Calculated properties

Compound, Space group, Functional, Formation enthalpy [eV/atom], experiment
CrN3Nb2, #71, SevenNet-l3i5 (machine-learned potential), -0.67, -
ZrSi7C8, Pm, DFT-PBEsol, -0.14, -
hafnium(IV) silicate, #113, DFT-PBE, -2.93, "HfSiO4 (I41/amd): formation enthalpy -2050 kJ/mol (powder, 298 K, drop solution calorimetry)"
AlB2GaSb4, #25, DFT (LDA), 0.72, -